Simulation summary

formula & symmetry & theory & κ$_{lat}$ along the a axis at 300 K from the phonon Boltzmann equation in r2SCAN [W/m·K] & phonon thermal conductivity along b at 300 K from r²SCAN Boltzmann transport calculations [W/m·K] & r2SCAN BTE lattice thermal conductivity along c at 300 K [W/m·K] & phonon mean-free-path at a normalised accumulated thermal conductivity of 0.5 at 300 K (Peierls–Boltzmann equation, r²SCAN) [nm] & isotope-pure κ$_{ph}$ at T = 300 K, averaged over directions (BTE, r2SCAN) [W/m·K] & fractional four-phonon contribution to the inverse lifetime of heat-carrying phonons at 300 K from Boltzmann transport theory at the r2SCAN level [%] & lab value \\
\hline
CdZn$_{2}$Te$_{3}$ & No. 9 & r2SCAN & 6.18 & 5.60 & 5.98 & 171.4 & 6.05 & 16.7 & - \\
Zn$_{2}$PI & No. 122 & r2SCAN & 1.03 & 1.03 & 1.12 & 6.7 & 1.07 & 27.2 & - \\
SrSeO4 & P21/c & r2SCAN & 1.71 & 1.50 & 1.60 & 8.3 & 1.54 & 20.4 & - \\
PtSnO$_{4}$ & No. 109 & r2SCAN & 16.86 & 16.86 & 24.90 & 60.7 & 19.86 & 15.5 & - \\
huanzalaite (MgWO$_{4}$) & - & r2SCAN & 6.90 & 5.29 & 10.20 & 30.0 & 7.54 & 4.0 & - \\
orthorhombic SiSe$_{2}$ & - & r2SCAN+rVV10 & 0.70 & 0.79 & 14.74 & 20.2 & 5.69 & 20.1 & - \\
AuScS$_{2}$ & No. 166 & r2SCAN & 6.87 & 6.87 & 9.56 & 28.7 & 7.78 & 12.0 & - \\
Cu$_{2}$GaAlSe$_{2}$S$_{2}$ & No. 5 & r2SCAN & 6.11 & 6.30 & 6.73 & 163.7 & 6.44 & 12.8 & - \\
CaGe4O9 & C2 & r2SCAN & 4.16 & 3.13 & 7.76 & 24.6 & 4.81 & 5.0 & - \\
CaCd$_{2}$ZnSe$_{4}$ & No. 82 & r2SCAN+rVV10 & 2.11 & 2.11 & 1.63 & 28.0 & 1.96 & 17.0 & - \\
CaSc$_{2}$S$_{4}$ & No. 62 & r2SCAN & 2.05 & 5.36 & 2.73 & 14.5 & 3.41 & 13.6 & - \\
Mg$_{3}$ZnS$_{4}$ & No. 215 & r2SCAN & 17.73 & 17.73 & 17.73 & 70.0 & 18.66 & 9.0 & - \\
CuTaO$_{3}$ & No. 12 & r2SCAN & 3.45 & 2.52 & 3.29 & 44.0 & 3.09 & 17.3 & - \\
Sr$_{14}$Sn$_{3}$As$_{12}$ & No. 146 & r2SCAN+rVV10 & 1.02 & 1.02 & 0.96 & 26.4 & 1.00 & 5.6 & - \\
Cu$_{2}$MgGeTe$_{4}$ & No. 121 & r2SCAN & 6.86 & 6.86 & 5.55 & 106.0 & 6.55 & 16.5 & - \\
rutile GeO$_{2}$ & - & r2SCAN & 39.02 & 39.02 & 62.30 & 62.0 & 49.36 & 2.4 & GeO2 (P42/mnm): thermal conductivity = 52.9 W/(m K) (film, 1100 nm, along c, 300 K, time-domain thermoreflectance) \\
Ba$_{2}$BiInSe$_{5}$ & No. 36 & r2SCAN & 1.81 & 0.59 & 0.73 & 14.7 & 1.05 & 9.4 & - \\
Sr$_{4}$SnO$_{6}$ & No. 167 & r2SCAN & 3.02 & 3.02 & 4.70 & 21.8 & 3.59 & 8.0 & - \\
YVO4 & I41/amd & r2SCAN & 8.05 & 8.05 & 11.51 & 23.8 & 9.21 & 8.0 & thermal conductivity = 8.9 W/(m K) (in the basal plane, 295 K, quasi-one-dimensional flash method), thermal conductivity = 9.5 W/(m K) (single crystal, along c, undoped, approximate literature average) \\
PbZrO$_{3}$ & No. 148 & r2SCAN+rVV10 & 6.51 & 6.51 & 1.47 & 39.6 & 4.85 & 4.8 & PbZrO3 (Pbam): thermal conductivity = 0.0136 W/(cm K) (ceramic, 345.2 K, 74.5% dense, measured in vacuum) \\
PbTi$_{2}$O$_{6}$ & No. 12 & r2SCAN & 4.90 & 7.16 & 5.16 & 21.9 & 5.72 & 6.3 & - \\
Cu2B2SeS3 & C2 & r2SCAN & 9.70 & 7.74 & 9.57 & 184.3 & 9.11 & 7.0 & - \\
defect chalcopyrite ZnGa$_{2}$Se$_{4}$ & - & r2SCAN & 7.80 & 7.80 & 10.78 & 110.2 & 9.07 & 7.7 & - \\
β-LaSc$_{3}$(BO$_{3}$)$_{4}$ & - & r2SCAN & 2.88 & 2.88 & 2.88 & 5.5 & 2.92 & 28.0 & LaSc3(BO3)4 (monoclinic, C2/c): thermal conductivity = 3.2 W/(m K) (single crystal, 300 K, undoped) \\